DFT results

formula  space group  case  expt.  functional  remark  result
Al2GaIn4P7  R3m, No. 160  -1% [0001] uniaxial strain  -  DFT (PBEsol)  -  electron band mass 0.13 m_e
NbGaP  P-62m  -  -  MACE-MPA-0 (machine-learned potential)  without LO-TO splitting  highest Γ-point phonon frequency 316 cm⁻¹
W2VSiGe5  Cm, No. 8  -  -  DFT (PBEsol)  -  volume 14.4 Å³ per atom
GeSc2S2Te2  Imm2  -  -  PET-OMat-S (machine-learned potential)  -  lowest optical phonon frequency at Γ (imaginary shown as negative) -116.7 cm⁻¹
FeCl2  P42/mnm, No. 136  (001) in-plane biaxial strain of -0.8%  unstrained FeCl2 (R-3m): volume 21.91 Å³/atom (diffraction)  PET-OMat-S (machine-learned potential)  not the ground state  volume 21.0 Å³ per atom
beta-GaN  -  -  GaN (P63mc): volume 11.52 Å³/atom (diffraction)  PET-MAD-S 1.6 (machine-learned potential)  -  volume 11.4 Å³ per atom
PbSi4C3Ge2  P3m1, No. 156  -  -  MACE-MPA-0 (machine-learned potential)  -  G_Hill 31.08 GPa; isotropic Young's modulus in the Voigt–Reuss–Hill (VRH) scheme 81.75 GPa; elastic modulus C11 201.4 GPa; elastic modulus C12 72.23 GPa; elastic modulus C13 32.44 GPa; elastic modulus C33 77.15 GPa
MgAl2S2Se2  R-3m  -2.4% biaxial strain in the (0001) plane  -  PBE+D3(BJ)  -  volume 21.3 Å³ per atom
C14 Mn2Ti  -  (0001) in-plane biaxial strain of -2%  -  DFT (PBEsol)  -  density of electronic states g(E) within roughly 0.4 eV on either side of the Fermi level 1.236 states/eV per atom; mean in-plane stress σ∥ (positive = tensile) -7.762 GPa
chalcopyrite CuBS2  -  (001) in-plane biaxial strain of +1.2%  -  DFT (PBEsol)  -  static dielectric constant ε0 9.7
Pb2ZrTiS6  Amm2  -  -  DFT (PBEsol)  -  formation energy -0.96 eV atom⁻¹
CoBrCl  -  two-dimensional crystal, under an in-plane biaxial strain of +1%  -  PW91  -  maximum local spin moment 2.475 μB; total energy per atom referenced to zero strain 0.783 meV atom⁻¹; mean in-plane stress (σxx + σyy)/2 (negative in compression) 0.470 N/m
ZnO  F-43m, No. 216  (111) in-plane biaxial strain of -1%  -  PBEsol+D3(BJ)  -  total energy per atom referenced to zero strain 1.424 meV atom⁻¹; mean in-plane stress σ∥ (positive = tensile) -2.032 GPa
SbInSe2Te  -  two-dimensional crystal  -  r2SCAN+D3(BJ)  -  work function Φ 5.69 eV
FeB  Pnma  -  ordered moment 1.1 μB (for Fe, 4 K, magnetisation)  MS2  -  density of electronic states g(E) within roughly 0.2 eV on either side of the Fermi level 0.543 states/eV per atom; spin polarisation in the vicinity of the Fermi level -61.80 %; maximum local spin moment 1.221 μB
MnNa6P4  P63mc, No. 186  -  -  DFT (PBE)  -  length of lattice vector a 9.043 Å; lattice parameter c 7.046 Å